C8SiSn (space group P1) (P1 ordering, 60% unlike pairs) was studied in PET-OMat-S (machine-learned potential), where its V/N equals 8.3 Å3/atom.

Within PET-OMAD-S (machine-learned potential), IrPt2Te6 (space group C2/m) is found to have a V/N of 24.3 Å3/atom.

AlN2Sc (space group C2/m) was studied in DFT-PBEsol, where its V/N equals 11.5 Å3/atom.

Within DFT-PBEsol, Co3Fe2Mn3 (space group R-3m) is found to have a V/N of 10.8 Å3/atom.

Ge2HfNbO8 (space group C222) was studied in MACE-MPA-0 (machine-learned potential), where its V/N equals 12.8 Å3/atom.

GdO3PdRb (space group C2/m) was studied in PBE+U, where its V/N equals 16.5 Å3/atom.

Within PET-OMat-S+D3(BJ) (machine-learned potential), As3Ga5InSb3 (space group P3m1) is found to have a V/N of 26.8 Å3/atom.

Within LAK, Al2As3Ga (space group P3m1) is found to have a V/N of 23.6 Å3/atom.

MgO2Zn (space group Cm) ((010)-plane biaxial strain: +1%) was studied in DFT-PBEsol, where its V/N equals 12.0 Å3/atom.

Within PET-OMat-S (machine-learned potential), CGe3Si2Sn2 (space group Cm) ((100)-plane biaxial strain: -1.5%) is found to have a V/N of 21.6 Å3/atom.

Within r2SCAN+rVV10, orthorhombic tin(II) sulfide (space group Pnma) is found to have a V/N of 24.7 Å3/atom. In experiments on SnS (Pnma), the volume is 24.54 Å³/atom (diffraction).

Cd2Mg2S3Se (space group P3m1) was studied in SevenNet-l3i5 (machine-learned potential), where its V/N equals 25.5 Å3/atom.

ScMnNi2P2 (space group Pmn21) (+2% biaxial strain in the (001) plane) was studied in SevenNet-0 (machine-learned potential), where its V/N equals 13.0 Å3/atom.

O4SiSn (space group Cmmm) was studied in DFT-PBEsol, where its V/N equals 10.0 Å3/atom.

Within DFT (r2SCAN), GeHf5N8 (space group Pm) is found to have a V/N of 15.3 Å3/atom.

Within PET-OMat-S (machine-learned potential), Cd2MnO6Zn3 (space group P3m1) is found to have a V/N of 14.2 Å3/atom.

Within PBEsol+D3(BJ)-ATM, cubic perovskite YAlO3 (space group Pm-3m) is found to have a V/N of 9.8 Å3/atom. When YAlO3 (P63/mmc) is measured, the volume is 12.34 Å³/atom (diffraction).

Al6Cu2Rh (space group C2/m) (at 10 GPa) was studied in DFT-PBE, where its V/N equals 15.3 Å3/atom.

Se (selenium) (space group Pm-3m) was studied in r2SCAN+D3(BJ), where its V/N equals 21.9 Å3/atom. Experiment gives Se (P21/c) a volume of 29.25 Å³/atom (150 K, diffraction).

Within PBE+U, BaMn4O12Sr3 (space group P-6m2) is found to have a V/N of 12.4 Å3/atom.

In3SbTe6 (space group R3m) was studied in DFT (LDA), where its V/N equals 29.8 Å3/atom.

Co4Cu3Al7 (space group P3m1) (+1.6% uniaxial strain along [11-20]) was studied in MACE-MPA-0 (machine-learned potential), where its V/N equals 13.1 Å3/atom.

Within rVV10, SeTe3W2 (space group P3m1) is found to have a V/N of 25.2 Å3/atom.

Within DFT-PBE, AlNbO4 (space group Cmmm) (+2% biaxial strain in the (001) plane) is found to have a V/N of 10.9 Å3/atom.

Within PET-OMat-S (machine-learned potential), B27 iron monoboride ((001)-plane biaxial strain: -0.75%) is found to have a V/N of 7.9 Å3/atom. Experimentally, unstrained FeB (Pnma) has a volume of 8.23 Å³/atom (300 K, diffraction).

Within DFT-PBEsol, Mn3PtTe4 (space group C2/m) (without spin polarization) is found to have a V/N of 18.3 Å3/atom.

CdHgSe2 (space group Pmn21) was studied in DFT-PBE, where its V/N equals 30.2 Å3/atom.

MnP-type palladium monogermanide (space group Pnma) was studied in PET-MAD-S 1.6 (machine-learned potential), where its V/N equals 16.2 Å3/atom. As measured, it has a volume of 15.75 Å³/atom (diffraction).

HfI8Ti (space group P2) (uniaxial strain ∥ [010]: -0.5%) was studied in PET-OMat-S+D3(BJ) (machine-learned potential), where its V/N equals 38.1 Å3/atom.

GaSn (space group Pm-3m) was studied in SevenNet-0 (machine-learned potential), where its V/N equals 23.9 Å3/atom.

Within DFT-PBE, Ge3S2Se (space group P-3m1) is found to have a V/N of 21.5 Å3/atom.

Within DFT-PBEsol, alpha-cesium lead triiodide is found to have a V/N of 49.1 Å3/atom. Measurements on CsPbI3 (Pnma) find a volume of 44.51 Å³/atom (295 K, diffraction).